First-principles data

We ran MACE-MPA-0 (machine-learned potential) on monoclinic Mg₆SSe₂Te₃ [Pm] and found that its volume is 29.8 Å³/atom.
When tetragonal AgNaF₄ [I4/mcm] is calculated with r2SCAN+D3(BJ), the volume is 12.9 Å³/atom. Measurements on AgNaF4 (I4/mcm) find a volume of 13.50 Å³/atom (diffraction).
When tetragonal Si₂C₃ [I4̄m2] (5 GPa) is calculated with SCAN, the volume is 9.2 Å³/atom.
When hexagonal CaS (calcium monosulfide) [P6₃/mmc] is calculated with DFT (r2SCAN), the volume is 23.5 Å³/atom. In experiments on CaS (Fm-3m), the volume is 23.03 Å³/atom (diffraction).
When hexagonal YHBrI [P6₃mc] is calculated with DFT (LDA), the volume is 22.6 Å³/atom.
When CaZnHf2O6 [Imm2] is calculated with DFT-PBEsol, the volume is 12.1 Å³/atom.
We ran MS2 on tetragonal Ga₂ZnTi [P4/mmm] and found that its volume is 14.7 Å³/atom.
When InZr6Al [P4/mmm] is calculated with DFT (LDA), the volume is 20.4 Å³/atom.
We ran GFN1-xTB (tight binding) on trigonal Pt₂NbS₂Se₄ [P3m1] and found that its volume is 17.4 Å³/atom.
When monoclinic BiLaRb₂S₄ [P2/m] is calculated with DFT (r2SCAN), the volume is 29.9 Å³/atom.
We ran DFT-PBEsol on CaZn4SeTe4 [Imm2] and found that its volume is 29.2 Å³/atom.
We ran DFT-PBEsol on Pd2CuSn4 [R-3m] (at 3 GPa) and found that its volume is 19.9 Å³/atom.
When orthorhombic ordered TaAs₀.₅P₀.₅ [Pmc2₁] is calculated with HISS, the volume is 16.7 Å³/atom.
We ran PET-OMAD-S (machine-learned potential) on trigonal AuNbTi [P3̄m1] and found that its volume is 16.5 Å³/atom.
We ran DFT (r2SCAN) on rhombohedral RaNa₄P₂ [R3̄m] (uniaxial [11̄00] strain of -2%) and found that its volume is 26.0 Å³/atom.
We ran DFT-PBEsol on tetragonal Ni₂NbCd [P4/mmm] and found that its volume is 14.1 Å³/atom.